First-principles data

Crystal	Symmetry	Case	measured	Functional	Remark	Result
GaAlP₂(11-20)	R3m, No. 160	film thickness 5.8 Å	-	PBEsol	-	electron affinity 5.18 eV
Mg2SiGeO6	R3	-	-	PBE	-	longitudinal speed of sound in a polycrystal 8.616 km/s; transverse speed of sound in a polycrystal 4.958 km/s; elastic Debye temperature 772.7 K
zinc-blende SiGe(1 1 0)	-	15.8-Å-thick slab passivated with hydrogen	-	PET-OMat-S (machine-learned potential)	-	surface energy relative to the bulk and H2 molecules 0.160 J/m²
CaMn₂Ge₂(1 0 0)	I4/mmm, No. 139	film thickness 7.9 Å	-	PBEsol	-	density of states within about 0.2 eV of the Fermi level 0.575 states/eV per atom; spin polarisation near the Fermi level -31.33 %; largest spin moment on one atom 2.815 μB
PdPt₃(1 1 1)	Pm-3m, No. 221	film thickness 9.1 Å	-	PBEsol	-	work function 5.74 eV
molybdenite (MoS₂)	P6₃/mmc, No. 194	tungsten on the molybdenum site, doped at 1 in 8, biaxially strained by +0.75% in the (0001) plane	-	HSE06	-	calculated widest gap near the Fermi level 1.287 eV; calculated gap between filled and empty levels 1.287 eV
Ni₂GeSi(1 0 0)	Pmn2₁, No. 31	film thickness 6.7 Å	-	PBEsol	-	surface energy 1.90 J/m²
Ag₄Br₃Cl	P-43m, No. 215	-	-	r2SCAN	-	volume 29.5 Å³ per atom
Sn₃Ge₃Se₂STe₃	Cm, No. 8	-	-	HSE06@PBE	-	calculated band gap 0.29 eV
3C-Ag	-	-	volume 16.87 Å³/atom (diffraction)	SCC-DFTB (tight binding)	-	volume 19.3 Å³ per atom
SrAl₄	I4/mmm, No. 139	-	-	PBEsol	-	density of states within about 0.2 eV of the Fermi level 0.255 states/eV per atom
B₂CTe	R3m, No. 160	-	-	rVV10	-	lattice constant a 3.115 Å; lattice constant c 18.68 Å; density 5.118 g/cm³; mean distance to the nearest neighbour 1.804 Å; mean spacing of the layers 6.225 Å
MoNi	-	(110) surface slab, ≈11-Å-thick layer, film plane {100} in the underlying cubic frame, outermost Ni exchanged for Pt	-	PBE	-	density of states within about 0.2 eV of the Fermi level 1.037 states/eV per atom
Ni₆GaSi	P4/mmm, No. 123	-	-	PBEsol	-	lattice constant a 3.496 Å; lattice constant c 6.986 Å
CdZnO₂	Pmn2₁, No. 31	neutral vacant zinc site, 32-atom supercell	-	PBEsol	-	mean outward shift of the defect site's first shell of neighbours 0.237 Å; largest shift of a host atom 0.316 Å
Si₅Ge₇N₁₆	P1, No. 1	neutral vacant nitrogen site (site 16 of 16), relative to the pure elements, supercell of 28 atoms	-	MACE-MPA-0 (machine-learned potential)	-	defect formation energy 2.97 eV
Zn₂SSe	R3m, No. 160	neutral vacant sulfur site, 28-atom supercell	-	PBEsol	-	mean outward shift of the defect site's first shell of neighbours -0.094 Å; largest shift of a host atom 0.710 Å
rutile HfO₂(0 0 1)	-	film thickness 8.0 Å	HfO2 (phase not stated): electron affinity 2.7 eV	vdW-DF-C09	-	electron affinity 1.82 eV
AuBr	P42/ncm	sheet, 4 layers	-	PET-OMAD-S+D3(BJ) (machine-learned potential)	-	cleavage energy 0.49 J/m²
Hf2TaS5Se	P3m1	neutral S vacancy (site 2 of 5), 36-atom cell	-	PBE	-	density of states within about 0.4 eV of the Fermi level 0.368 states/eV per atom
CoCuAl₂	Pmn2₁, No. 31	-	-	EAM (force field)	doubtful: it relaxed to a cell whose proportions differ from the given one's by over 8%	bulk modulus 68 GPa
antifluorite Li₂Se(1 1 1)	Fm-3m, No. 225	film thickness 6.9 Å	-	PBEsol+D3(BJ)	-	calculated smallest direct gap 3.512 eV
TiNiSi₄(11-20)	R-3m, No. 166	film thickness 5.5 Å	-	PBE	-	surface energy 1.46 J/m²
YLuO₃	P3m1, No. 156	zirconium on the yttrium site, 1 in every 6 substituted	-	PBE	-	lattice constant a 3.617 Å; lattice constant c 5.783 Å; mean distance from the doped site to its 7 nearest neighbours 2.261 Å; change in volume per atom -0.905 %